Crystal	Space group	Case	experiment	Theory	Remark	Calculated bandgap [eV]
Ta6V2CrCo3	Immm	-	-	GGA-PBEsol	-	0.00
Zr₂PdAl₃	R3̄m, #166	-	-	GGA-PBEsol	-	0.00
ZrNi₂In₃	P6/mmm, #191	-	-	GGA-PBEsol	-	0.00
HfZrCN	Pmma	-	-	r²SCAN	-	0.00
Pb3CdTe4	Pmmm	-2% biaxial strain in the (001) plane	-	r²SCAN	-	0.00
Sr₂CoO₃	Immm, #71	same cell size and shape as Ca₂CoO₃	-	HSE	doubtful	2.48
HgZnSe₂	R3m, #160	-	-	HSE	-	0.57
Zr₄Ta₄Se₃S	I4mm, #107	same cell size and shape as Ti₄Ta₄Se₃S	-	rVV10	-	0.00
NbNiCo₄	F4̄3m, #216	same cell size and shape as NbIrCo₄	-	HSEsol	-	0.00
LuYTa2O8	P2	-	-	HSE	-	5.83
Sr₂GaAl	R3m, #160	-	-	HISS	-	0.00
Zn₅CdTe₆	P31m, #157	-	-	M05-2X	-	4.68
Cd₄Zn₃Se₇	R3m, #160	-	-	revPBE0+SOC	-	2.22
Ruddlesden-Popper Sr₂TiO₄	I4/mmm, #139	shear strain of +2.4% between the [110] and [001] directions	unstrained Sr2TiO4 (I4/mmm): band gap 3.25 eV (powder, photoelectrochemical photocurrent spectrum)	r²SCAN	-	2.42
Cd2VO4	C2/m	-	-	HSE12	-	3.38
Cd3Hg5S6Se2	P3m1	-	-	sX-LDA	-	0.20
Hf4InGa	C2/m	on the lattice of Ti4InGa	-	HSE	-	0.00
In₃AlP₂Sb₂	Pmm2, #25	-	-	evGW0@r²SCAN	-	0.78
monoclinic HfO₂	-	at 6 GPa	HfO2 (monoclinic, P21/c) at ambient pressure: band gap 6.0 eV (approximate)	r²SCAN	-	4.76
cubic BAs	F-43m	+2.25% shear strain between [110] and [001]	unstrained BAs (cubic, F-43m): band gap 1.81 eV	r²SCAN0	-	2.52
FeAuF₆	R3̄, #148	under biaxial strain of -1.6% in the (101̄0) plane	-	N12-SX	-	2.44
Mg₅CdZn₄Sn₂	I4/mmm, #139	under biaxial strain of +2.4% in the (001) plane, other dimensions fixed	-	HSE	-	0.00
Ga₂NSb	Cm, #8	-	-	HSE	-	0.00
InAl₂P₃	I4̄m2, #119	-	-	HSE	-	2.27